Simulation summary

Formula	Space group	System	Method	Remark	Result	expt.
trigonal Cu2InAlO4	P-3m1	-	DFT-PBEsol	-	average electron effective mass 0.52 m_0	-
monoclinic Bi4S4Br3Cl	Pm	-	PBE+D3	-	average electron effective mass 0.43 m_0	-
AgSe	F-43m	(110) surface, 19.0 Å film	DFT-PBE	-	theoretical energy gap 0.00 eV	-
LiBSe2	P3m1	(11-20) surface, 7.0 Å film	DFT (LDA)	-	electron affinity 3.68 eV	-
rhombohedral MgNSe3	R-3	two-dimensional crystal, 1 layer	DFT (LDA)	doubtful: the gap is so narrow that the bands may be crossed or inverted	theoretical minimum direct band gap 0.514 eV	-
rhombohedral GaAlO3	R-3	-	HSE06@PBE	-	theoretical energy gap 5.47 eV	GaAlO3 (alloy, R-3c): band gap 6.45 eV (film, XPS energy-loss onset)
hexagonal chromium monosilicide (11-20)	P63/mmc	8.3 Å film	DFT-PBE	-	largest atomic spin magnetic moment 2.236 Bohr magnetons	-
orthorhombic Ta2W2CN3	Cmm2	niobium substitutional on tungsten (NbW), 1 in 8	PET-MAD-S 1.6 (machine-learned potential)	-	substitution energy E_sub -2.11 eV	-
Pt3SSe5	R3	-	DFT (LDA)	-	theoretical energy gap 0.00 eV	-
tetragonal HgInGaTe4	I-4	-	AM05	-	V/N 33.4 Å³ per atom	-
corundum-type indium oxide	-	gallium substitutional on indium (GaIn), 1 in 12	DFT-r2SCAN	-	lattice parameter a 5.464 Å; c 14.47 Å; mean dopant–neighbour distance over the 6 closest atoms 2.048 Å; per-atom volume change ΔV/V0 -2.182 %	-
phenacite-type germanium nitride	-	neutral vacant nitrogen site (VN) (site 2 of 2), 28-atom cell, Ge-rich	DFT (LDA)	doubtful: it includes the strain energy of another functional's geometry	E_form 2.72 eV	-
monoclinic W2Mo3S3Se7	Cm	neutral vacant tungsten site (VW) (next to 2 S and 4 Se), 30-atom cell	GFN1-xTB (tight binding)	doubtful: it relaxed to a cell whose proportions differ from the given one's by over 8%	theoretical gap between the highest occupied and lowest unoccupied levels 0.105 eV	-
hexagonal Cu2Cd5	P63/mmc	neutral hydrogen interstitial (H_i), 28-atom cell, Cd-rich	DFT-PBE	-	E_form 0.55 eV	-
trigonal Si2Ge5C	P3m1	-	DFT-PBEsol	-	lattice parameter a 3.782 Å; c 12.50 Å	-
triclinic PdPtSe4O10	P-1	-	DFT (LDA)	doubtful: it includes the strain energy of another functional's geometry	mixing enthalpy with respect to C2/c PtSe2O5 and C2/c PdSe2O5 -0.757 meV/atom	-
cubic strontium titanate	Pm-3m	indium substitutional on titanium (InTi), 1 in 8	WC	doubtful: it includes the strain energy of another functional's geometry	substitution energy E_sub 7.83 eV	-
α-cristobalite germanium dioxide (001)	P41212	9.1 Å film	DFT-PBE	-	electron affinity 6.01 eV	-
rutile ZnF2	P42/mnm	-	DFT-PBEsol	-	theoretical largest Eg near the Fermi energy 3.444 eV; theoretical gap between the highest occupied and lowest unoccupied levels 3.444 eV	band gap 7.0 eV
BaAlSi	P-6m2	(11-20) surface, 4.3 Å film	DFT (LDA)	-	theoretical energy gap 0.00 eV	-
tetragonal Sr2HfZrO6	I4/m	potassium substitutional on strontium (KSr), 1 in 8	revPBE	doubtful	net spin magnetisation per cell 0.295 Bohr magnetons; largest atomic spin magnetic moment 0.020 Bohr magnetons	-
Te	P3121	Cl substituting for Te, 1 in 27	DFT-r2SCAN	doubtful: it includes the strain energy of another functional's geometry	substitution energy E_sub -0.10 eV	-
monoclinic RhCuAl2 (010)	C2/m	5.7 Å film	DFT-PBEsol	-	surface energy per unit area 1.81 J m-2	-
LiNiOS	R3m	-	PET-OMat-S (machine-learned potential)	doubtful: it relaxed to a cell whose proportions differ from the given one's by over 8%	V/N 11.9 Å³ per atom	-
monoclinic Cd2Zn2SiGeS8	C2/m	-	DFT-PBE	-	volumetric mass density 4.148 g cm⁻³; ⟨dNN⟩ 2.397 Å; lattice parameter a 12.84 Å; b 7.360 Å; c 7.362 Å; conventional unit-cell parameter β 124.9 degrees	-
monoclinic ZrO2	P21/c	(010) surface, 10.5 Å film	DFT-PBEsol	doubtful: it includes the strain energy of another functional's geometry	surface energy per unit area 2.36 J m-2	ZrO2 (monoclinic, P21/c): mean surface energy 3.4 J/m² (surface enthalpy, anhydrous surface, averaged over facets, calorimetry on nanoparticles)
corundum-type Ti2O3	R-3c	(0001) surface, 6.9 Å film	SevenNet-l3i5 (machine-learned potential)	-	surface energy per unit area 1.25 J m-2	-
Ca3Ag3P2As	P-62m	-	DFT-PBEsol	-	bulk modulus K 75 GPa	-
bismuth	-	(0001) surface slab, about 8 Å thick	WC	-	near-Fermi-level density of states (DOS, window half-width ≈ 0.2 eV) 0.124 states/eV per atom	-
orthorhombic PtPd3Ni2Si3 (010)	Amm2	5.3 Å film	DFT (LDA)	-	near-Fermi-level density of states (DOS, window half-width ≈ 0.2 eV) 0.336 states/eV per atom	-
trigonal ZrAsBr	P3m1	two-dimensional crystal, 5 layers	PBE+D3(BJ)	doubtful	work function 5.97 eV	-
trigonal MgCdZnO3	P-3m1	neutral vacant magnesium site (VMg), 48-atom cell, from the pure elements	DFT (LDA)	doubtful: it includes the strain energy of another functional's geometry	E_form 8.36 eV	-